Calculated properties

Crystal, Symmetry, Case, Functional, Remark, Result, experiment
In5Mg3Pt4, P-43m, -, HSE06 hybrid DFT, -, highest Γ-point phonon frequency of the simulation cell 232.6 1/cm, -
KNa2Au3P2, R-3m, -, r2SCAN meta-GGA, without LO-TO splitting, highest optical phonon frequency at Γ 358 1/cm, -
GaTe, Cm, -, r2SCAN+D3(BJ), -, V/N 30 A^3/atom, GaTe (C2/m): volume = 29.94 Å³/atom (diffraction)
SrLi2Ag2P2, R-3m, same cell size and shape as Na2Li2SrP2, revPBE0, -, calculated band-gap energy 1.3 eV, -
ZrPd3, I4/mmm, -, HSE06 hybrid DFT, -, V/N 16 A^3/atom, ZrPd3 (P63/mmc): volume = 15.74 Å³/atom (diffraction)
CuRhHfSi2, I-4m2, -, HSE06 hybrid DFT, -, V/N 15 A^3/atom, -
Ta2O5, C2/m, +1% (100) biaxial strain, r2SCAN+D3(BJ)-ATM+SOC, -, V/N 17 A^3/atom, unstrained Ta2O5 (Pmmm): volume = 12.73 Å³/atom (diffraction)
Zn5Cd2O7, R3m, -, DFT (PBEsol), -, V/N 13 A^3/atom, -
Ti3N4, Pnma, -, Hartree-Fock+SOC, doubtful: the cell isn't fully relaxed, V/N 10 A^3/atom, -
wurtzite CdSe, -, -, PBEsol on HSE06 bands + SOC, -, "hole mobility perpendicular to the c axis at 300 K 40.32 cm² V⁻¹ s⁻¹; μ_h (∥ c, 300 K) 33.28 cm² V⁻¹ s⁻¹; in-plane averaged hole mobility μ_h (strained plane, T = 300 K) 36.80 cm² V⁻¹ s⁻¹; p-type carrier mobility at 300 K, perpendicular to the plane of applied strain 40.32 cm² V⁻¹ s⁻¹", "hole mobility = 50 cm²/(V s) (300 K), hole mobility = 75 cm²/(V s) (hexagonal (α))"
YRa2AsO6, Fm-3m, -, DFT-LDA, doubtful, hole effective mass (harmonic mean over directions) 1.714 m₀, -
Cu4BaAs2, Cmmm, same cell size and shape as BaCu4P2, HSE06 hybrid DFT, -, lowest q = 0 optical phonon frequency ν_opt (minus sign if imaginary) 44.42 1/cm, -